Simulation summary

We ran rev-vdW-DF2 on an orthorhombic Sr₅Ca(010) slab (space group Pmmn) (12.5 Å film) and found that its work function is 2.46 eV.
When a vanadium atom occupying a Mo lattice site in tetragonal TiMoC (space group I4₁md) (1 in 10) is calculated with r2SCAN meta-GGA, the DOS near EF (about ±0.4 eV) is 0.600 states/eV per atom.
We ran DFT (PBEsol) on the (101) surface of SrGa6 (space group P4/nbm) (7.2 Å film) and found that its mean nearest-neighbour (NN) spacing is 2.719 Å, its slab thickness between the outermost nuclei is 6.844 Å and its smallest interatomic separation is 2.588 Å.
When tetragonal BaZn₂GeSi (space group I4mm) is calculated with r2SCAN meta-GGA, the DOS near EF (about ±0.4 eV) is 0.161 states/eV per atom.
We ran r2SCAN meta-GGA on a neutral Hf vacancy (V_{Hf}) in trigonal Hf₂TiCN₂ (space group P-3m1) (24-atom cell) and found that its average outward displacement of the defect's nearest neighbors is 0.098 Å and its maximum atomic displacement in the host lattice is 0.124 Å.
We ran HSE06 hybrid DFT on orthorhombic PbCl₂ and found that its a is 7.950 Å, its lattice parameter b is 4.186 Å, its unit-cell edge length c is 10.22 Å, its mass density is 5.431 g/cm³, its mean nearest-neighbour (NN) spacing is 2.839 Å and its smallest interatomic separation is 2.825 Å. Measurements on it find a = 7.605 Å (compiled crystal data, on the paper's own axes) and a density of 5.85 g/cm³ (specific gravity).
We ran HSE06 hybrid DFT on an I atom occupying a S lattice site (I_{S}) (site 2 of 3) in orthorhombic AgCu₂PS₄ (space group Pmn2₁) (1 in 16) and found that its theoretical largest gap near EF is 0.925 eV, its theoretical E_LUMO − E_HOMO is 0.925 eV, its net magnetic moment of the simulation cell (spin only) is 1 μ_B and its maximum local spin moment is 0.233 μ_B.
When a trigonal Cs₂PbCl₆(10-10) slab (space group P-3m1) (18.9 Å film) is calculated with HSE06 hybrid DFT, the VBM depth below vacuum is 7.36 eV.